Compound, Space group, Case, Theory, Remark, Result, measured
HfTiMoNi, F-43m, -, PET-OMat-S (machine-learned potential), -, enthalpy of formation -0.2 eV per atom, -
LuAu4Sn, P6/mmm, -, DFT-PBEsol, without LO-TO splitting, top zone-centre optical mode 166 cm⁻¹, -
Al2Se3, Cc, biaxially strained by -2% in the (001) plane, DFT-PBEsol, -, V/N 24 Å^3/atom, unstrained Al2Se3 (Cc): volume = 24.63 Å³/atom (diffraction)
HfZr2Pd, P4/mmm, -, DFT-r2SCAN, -, unit-cell parameter a 3.283 angstrom; lattice constant c 7.584 angstrom; density 9.492 g/cm^3; average nearest-neighbor distance 2.949 angstrom, -
CoPt7Ge2, Cm, -, r2SCAN+rVV10, doubtful, electronic density of states near the Fermi level (within about 0.2 eV) 0.481 states/eV per atom, -
Li2ThBr6, P-31m, -, BEEF-vdW, -, enthalpy of formation -1.9 eV per atom, -
PdTe3Se2, P2/m, -, DFT-r2SCAN, -, V/N 27 Å^3/atom, -
LuNbO4, Cmc2_1, -, rMS-RPBEl, -, directionally averaged hole effective mass (harmonic mean) 1.989 m0, -
Mg4TaNbN6, C2, -, DFT-HSE06, -, "highest Γ-point phonon frequency of the simulation cell 823.8 cm⁻¹; E_mix (ref. Mg2TaN3 and Mg2NbN3, both C2/c) 0.138 meV/atom", -
InVO4, I4_1/a, -, r2SCAN+D3(BJ), -, enthalpy of formation -2.3 eV per atom, -
Ca2MgTe3, P-3m1, -, SevenNet-0 (machine-learned potential), -, softest optical mode frequency at q = 0 (negative if unstable) 58.40 cm⁻¹, -
Hg2SeTe, P3m1, -, DFT (LDA), doubtful: it includes the strain energy of another functional's geometry, enthalpy of formation -0.1 eV per atom, -
MgSc2ZrN4, I-42m, -, DFT-PBEsol, -, enthalpy of formation -1.5 eV per atom, -
KPbSb, P6_3mc, -, LDA (VWN), doubtful: the gap is so narrow that the bands may be inverted, directionally averaged hole effective mass (harmonic mean) 0.300 m0, -
CsCuC2, P4_2/mmc, -, DFT-HSE06, -, computed lowest direct band-gap energy E_dir 2.856 eV, -
RbInSe, Cmcm, -, DFT-r2SCAN, -, enthalpy of formation -1.0 eV per atom, -
YTaO4, I41/amd, -, DFT-PBEsol, -, electron effective mass m* 0.60 m0, -
CuAl5, C2/m, -, MACE-MPA-0 (machine-learned potential), -, V/N 16 Å^3/atom, -
PtRhCu10, C2/m, -, r2SCAN+D3(BJ)-ATM, -, enthalpy of formation 0.0 eV per atom, -
AlB2P2As, Imm2, +1% biaxial strain in the (100) plane, MACE-MPA-0 (machine-learned potential), -, V/N 15 Å^3/atom, -
NiIrCo2, F222, -, DFT-PBEsol, doubtful: it relaxed to a cell whose proportions differ from the given one's by over 8%, V/N 11 Å^3/atom, -
CdHg3ZnS5, R3m, -, DFT-r2SCAN, -, V/N 25 Å^3/atom, -
Cu2ZnGeSe4, I-4, -, SevenNet-l3i5 (machine-learned potential), without LO-TO splitting, top zone-centre optical mode 236 cm⁻¹, -
Cs2LaAgI6, P-3m1, -, DFT-r2SCAN, -, V/N 46 Å^3/atom, -
BaTi2N3, Immm, -, DFT (LDA), -, computed band-gap energy 0.0 eV, -
Zr4InB2Se, P-6m2, -, DFT-PBEsol, doubtful, electron-phonon coupling strength λ 0.595, -
AgCuAl2, I-4m2, -, DFT-PBEsol, -, B_0 112 GPa, -
YbNi4Cd, F-43m, biaxially strained by -2% in the (111) plane, SevenNet-0 (machine-learned potential), -, E(ε) − E(0) 7.903 meV/atom; average in-plane stress (tensile positive) -4.761 GPa, -
LaPdHgGa2, F222, -, DFT (LDA), -, computed band-gap energy 0.0 eV, -
PbSbTe3, P2_1/m, -, SCAN+rVV10, -, electronic density of states near the Fermi level (within about 0.2 eV) 0.441 states/eV per atom, -
Pd4AgGaP, P4/mmm, keeping the Pd4CuGaP lattice, DFT-HSE06, -, computed band-gap energy 0.0 eV, -
Pb5SnTe6, P-3m1, -, DFT-r2SCAN, doubtful, directionally averaged hole effective mass (harmonic mean) 0.125 m0, -